[r2SCAN] ordered Ge₀.₁₂₅Si₀.₈₇₅C in P3m1, trigonal: bulk modulus = 223 GPa
[r2SCAN] RbHf2ZrNbN5 in R3m: bulk modulus = 179 GPa
[r2SCAN+rVV10] Ti₄Ga₂NaKO₁₂ in P1̄, triclinic: bulk modulus = 86 GPa
[r2SCAN] V₂TeO₇ in P2₁2₁2₁, orthorhombic: bulk modulus = 15 GPa
[r2SCAN] Rb2CdO2 in I4/mmm: bulk modulus = 29 GPa
[r2SCAN] W3Te2Se4 in Cmcm: bulk modulus = 31 GPa
[r2SCAN+rVV10] bismuth orthoarsenate (BiAsO₄) in P2₁/m, monoclinic: bulk modulus = 58 GPa
[r2SCAN] Zn₄SrSe₅ in P2₁3, cubic: bulk modulus = 50 GPa
[r2SCAN+rVV10] TlNbO3 in P21/c: bulk modulus = 51 GPa
[r2SCAN+rVV10] Al₄NiCs₂Si₂ in I4/mmm, tetragonal: bulk modulus = 32 GPa
[r2SCAN] SnLa₆Ge₂S₁₄ in P3, trigonal: bulk modulus = 64 GPa
[r2SCAN+rVV10] Pd₃CaBa₂O₆ in Fmmm, orthorhombic: bulk modulus = 92 GPa
[r2SCAN+rVV10] AlBeMgAgTe₄ in Pc, monoclinic: bulk modulus = 49 GPa
[r2SCAN] MnZrSi in P4/nmm, tetragonal: bulk modulus = 128 GPa
[r2SCAN+U+rVV10] TcNiSbO₇ in P3̄, trigonal: bulk modulus = 59 GPa
[r2SCAN+rVV10] Cd₇Tl₂Te₁₀ in C2, monoclinic: bulk modulus = 34 GPa
[r2SCAN] Sn₈Cu₃PdRh₄Zr₈ in P4̄, tetragonal: bulk modulus = 127 GPa
[r2SCAN+rVV10] Ta₄Ba₄Cs₅O₁₆ in Cmmm, orthorhombic: bulk modulus = 26 GPa
[r2SCAN+rVV10] Sc₂YBa₃Li₃O₉ in C222₁, orthorhombic: bulk modulus = 113 GPa
[r2SCAN] Zn₄TeO₇ in F4̄3m, cubic: bulk modulus = 145 GPa
[r2SCAN+rVV10] ε-SnCu₃ in Pmmn, orthorhombic: bulk modulus = 132 GPa [expt.: bulk modulus 113.8 GPa (ultrasonic pulse-echo)]
[r2SCAN+rVV10] N₄H₁₆Rb₄NaCd₆InF₂₄ in P1̄, triclinic: bulk modulus = 60 GPa
[r2SCAN] MgBa₃Ge₂O₈ in P3̄, trigonal: bulk modulus = 91 GPa
[r2SCAN+rVV10] SnGa₂HgP₄ in I4̄, tetragonal: bulk modulus = 80 GPa